monoclinic Al2Ca3Si2 [C2/m], zinc at the aluminum position (Zn(Al)), 1 of 10 replaced by r2SCAN → substitution energy -0.06 eV
YPdAl5 [P4/mmm], neutral H interstitial, 28-atom cell by HSE06 → electronic DOS in a window of about ±0.4 eV centered on the Fermi energy 0.234 states/eV per atom
tetragonal CaIrSn (100) surface [P4/nmm], 4.4 Å slab by TASK → electronic DOS in a window of about ±0.2 eV centered on the Fermi energy 0.736 states/eV per atom
AlFe2, (0001) film, t_film ≈ 10 Å, surface ∥ parent {111}_cubic by optB86b-vdW → work function Φ 4.08 eV
cubic Fe7InN2 [Fm-3m], gallium at the indium position (Ga(In)), 1 of 4 replaced by r2SCAN → substitution energy -0.65 eV
trigonal CHfNZr [P3m1], neutral zirconium vacancy defect (v(Zr)) (next to 3 C and 3 N), supercell of 32 atoms by PBEsol → electronic DOS in a window of about ±0.4 eV centered on the Fermi energy 0.327 states/eV per atom
hexagonal N2WZn [P63/mmc] by HSE06 → unit cell dimension a 2.895 Å, lattice constant c 10.76 Å, calculated density 11.79 g/cm^3, average nearest-neighbour interatomic distance 2.127 Å, shortest interatomic distance 2.109 Å
cubic GeSi4Sn3 [P-43m] by r2SCAN → electronic DOS in a window of about ±0.4 eV centered on the Fermi energy 0.019 states/eV per atom
elpasolite Cl6Cs2NaU, bromine at the chlorine position (Br(Cl)), 1 of 18 replaced by BLYP+U → total spin magnetic moment of the cell 9 μ_B, largest single-site spin moment (m_max) 2.983 μ_B
AsS [P212121], neutral As interstitial, 32-atom cell, As-rich by HSE06+D3(BJ) (remark: doubtful: it includes the strain energy of another functional's geometry) → E_f 0.82 eV
baddeleyite-type NOTa (100) surface, 9.8 Å slab by HSE06 → E_vac − E_VBM 7.62 eV
monoclinic GaO4Ta (110) surface [C2/m], 10.8 Å slab by HSE12s → calculated energy band gap 5.57 eV; vs measured: bulk GaO4Ta (P2/c): band gap 4.61 eV (powder, diffuse reflectance)